Simulation summary

Calculations on CuNi in Pm3̄m with r2SCAN yield a lattice parameter a of 2.797 Å, a mass density of 9.273 g/cm³ and an average distance from each atom to its closest neighbor of 2.423 Å. Calculations on As₂In₇N₃Sb₂ in P1 (1 GPa) with r2SCAN yield a lattice parameter a of 6.946 Å, a b-axis length of 6.959 Å, a c-axis length of 6.984 Å, a mass density of 6.385 g/cm³, an average distance from each atom to its closest neighbor of 2.364 Å and a shortest In–neighbor distance in the first coordination shell of 2.198 Å. Calculations on Ag₃CuRu₂ in Amm2 (biaxial ε_∥ = +0.75%, (001) plane) with r2SCAN yield a lattice parameter a of 4.705 Å, a b-axis length of 2.740 Å, a c-axis length of 14.55 Å, a mass density of 10.43 g/cm³, an average distance from each atom to its closest neighbor of 2.710 Å and a shortest Ru–neighbor distance in the first coordination shell of 2.663 Å. Calculations on MgNi₈ in I4/mmm (nonmagnetic calculation) with PBEsol yield a lattice parameter a of 7.464 Å, a c-axis length of 3.510 Å, a mass density of 8.389 g/cm³ and an average distance from each atom to its closest neighbor of 2.420 Å. Calculations on Cd₂Se₅Zn₃ in I4̄m2 (biaxial ε_∥ = +1.2%, (001) plane) with HSE06 yield a lattice parameter a of 4.188 Å, a c-axis length of 29.19 Å, a mass density of 5.292 g/cm³, an average distance from each atom to its closest neighbor of 2.539 Å, a shortest Zn–neighbor distance in the first coordination shell of 2.493 Å and a maximum first-shell bond length around zinc of 2.497 Å. Calculations on C₄H₆N₂S₂Sn in Pmmn (2 GPa) with HSE06+D3 yield a lattice parameter a of 7.425 Å, a b-axis length of 9.206 Å, a c-axis length of 5.474 Å, a mass density of 2.352 g/cm³, an average distance from each atom to its closest neighbor of 1.244 Å and a shortest S–neighbor distance in the first coordination shell of 1.592 Å. Experiment gives C4H6N2S2Sn (Pmmn) a = 7.769, b = 9.654, c = 5.569 Å (174 K, diffraction, on the paper's own axes). Calculations on Au₂Mg₃Zn in Cmmm with r2SCAN yield a lattice parameter a of 4.480 Å, a b-axis length of 13.51 Å, a c-axis length of 3.432 Å, a mass density of 8.506 g/cm³ and an average distance from each atom to its closest neighbor of 2.799 Å. With HSE06, we obtain for La3TiO4Cl5 in Pnma (-3% biaxial strain in the (100) plane) a lattice parameter a of 17.45 Å, a b-axis length of 3.934 Å, a c-axis length of 14.31 Å, a mass density of 4.771 g/cm³, an average distance from each atom to its closest neighbor of 2.394 Å and a shortest La–neighbor distance in the first coordination shell of 2.224 Å. In experiments on La3TiO4Cl5 (Pnma), a = 16.76, b = 4.099, c = 14.634 Å (single crystal, single-crystal structure determination, on the paper's own axes). Calculations on Mo₂S₈TaZr in Pmm2 with r²SCAN+rVV10 yield a lattice parameter a of 3.301 Å, a b-axis length of 12.27 Å, a c-axis length of 5.772 Å, a mass density of 5.117 g/cm³, an average distance from each atom to its closest neighbor of 2.439 Å and a shortest Zr–neighbor distance in the first coordination shell of 2.506 Å. With PBEsol, we obtain for Co₄Pt in I4/m (all spins aligned parallel) a lattice parameter a of 5.650 Å, a c-axis length of 3.576 Å, a mass density of 12.53 g/cm³ and an average distance from each atom to its closest neighbor of 2.447 Å. With r2SCAN, we obtain for Al₁₆CuRhRu₆ in C2/m (biaxial ε_∥ = +3%, (001) plane) a lattice parameter a of 10.20 Å, a b-axis length of 8.661 Å, a c-axis length of 8.802 Å, a mass density of 5.861 g/cm³, an average distance from each atom to its closest neighbor of 2.578 Å and a shortest Cu–neighbor distance in the first coordination shell of 2.578 Å. Calculations on CdGeRb₄SnZn in Cm (Cm configuration, 100% heteroatomic pairs) with r2SCAN yield a lattice parameter a of 8.305 Å, a b-axis length of 11.21 Å, a c-axis length of 6.617 Å, a mass density of 3.834 g/cm³ and an average distance from each atom to its closest neighbor of 3.120 Å. Calculations on YInOSe2 in P4/nmm with r2SCAN yield a lattice parameter a of 3.968 Å, a c-axis length of 13.49 Å, a mass density of 5.903 g/cm³ and an average distance from each atom to its closest neighbor of 2.460 Å. Calculations on Hf3AlC in Cmcm with r2SCAN yield a lattice parameter a of 3.347 Å, a b-axis length of 11.47 Å, a c-axis length of 9.003 Å, a mass density of 11.04 g/cm³ and an average distance from each atom to its closest neighbor of 2.395 Å. With r2SCAN, we obtain for zinc-blende SiSn a lattice parameter a of 6.015 Å, a mass density of 4.481 g/cm³, an average distance from each atom to its closest neighbor of 2.605 Å, a shortest Si–neighbor distance in the first coordination shell of 2.605 Å and a maximum first-shell bond length around silicon of 2.605 Å. Calculations on TeI4 in I41/amd (-2.4% biaxial strain in the (001) plane) with HSE06+D3 yield a lattice parameter a of 16.93 Å, a c-axis length of 12.12 Å, a mass density of 4.854 g/cm³, an average distance from each atom to its closest neighbor of 2.845 Å, a shortest Te–neighbor distance in the first coordination shell of 2.750 Å and a maximum first-shell bond length around tellurium of 2.754 Å. Experiment gives unstrained TeI4 (orthorhombic, Pnma) a density of 5.05 g/cm³ (298 K). With r2SCAN, we obtain for TiPdSi2 in P4/mmm (+2% biaxial strain in the (001) plane) a lattice parameter a of 4.060 Å, a c-axis length of 3.469 Å, a mass density of 6.113 g/cm³, an average distance from each atom to its closest neighbor of 2.670 Å, a shortest Ti–neighbor distance in the first coordination shell of 2.670 Å and a maximum first-shell bond length around titanium of 2.871 Å. Calculations on WIr5 in Amm2 (+2.4% biaxial strain in the (100) plane) with r2SCAN yield a lattice parameter a of 4.329 Å, a b-axis length of 2.824 Å, a c-axis length of 14.69 Å, a mass density of 21.16 g/cm³, an average distance from each atom to its closest neighbor of 2.704 Å and a shortest W–neighbor distance in the first coordination shell of 2.703 Å. Calculations on C₁₄H₁₂O₈S₄ in P1̄ (biaxial ε_∥ = -1%, (001) plane) with HSE06+D3 yield a lattice parameter a of 6.773 Å, a b-axis length of 7.888 Å, a c-axis length of 8.510 Å, a mass density of 1.683 g/cm³, an average distance from each atom to its closest neighbor of 1.247 Å and a shortest C–neighbor distance in the first coordination shell of 1.086 Å. As measured, C14H12O8S4 (P-1) has a = 6.867, b = 7.878, c = 8.434 Å (single crystal, 100 K, single-crystal X-ray diffraction, on the paper's own axes). Calculations on AgNi₂S₄ in P2/m (9 GPa) with r2SCAN yield a lattice parameter a of 5.701 Å, a b-axis length of 6.906 Å, a c-axis length of 5.968 Å, a mass density of 5.410 g/cm³, an average distance from each atom to its closest neighbor of 2.230 Å and a shortest S–neighbor distance in the first coordination shell of 2.169 Å. Calculations on Lu2C2N4O in C2/c (-0.5% biaxial strain in the (001) plane) with HSE06 yield a lattice parameter a of 12.59 Å, a b-axis length of 5.754 Å, a c-axis length of 5.780 Å, a mass density of 7.286 g/cm³, an average distance from each atom to its closest neighbor of 1.564 Å and a shortest N–neighbor distance in the first coordination shell of 1.218 Å. With r2SCAN, we obtain for CoHg₄Y₅ in P4/mmm a lattice parameter a of 3.622 Å, a c-axis length of 18.54 Å, a mass density of 8.919 g/cm³, an average distance from each atom to its closest neighbor of 3.143 Å, a shortest Hg–neighbor distance in the first coordination shell of 3.180 Å and a maximum first-shell bond length around mercury of 3.838 Å. With r2SCAN, we obtain for Ge₃SeTe₂ in P3m1 a lattice parameter a of 4.103 Å, a c-axis length of 10.87 Å, a mass density of 5.787 g/cm³ and an average distance from each atom to its closest neighbor of 2.756 Å. With rev-vdW-DF2, we obtain for Hf2TaS2Se4 in Cm a lattice parameter a of 18.69 Å, a b-axis length of 3.594 Å, a c-axis length of 6.120 Å, a mass density of 7.416 g/cm³, an average distance from each atom to its closest neighbor of 2.576 Å and an angle β between the conventional lattice vectors a and c of 90.38 degrees.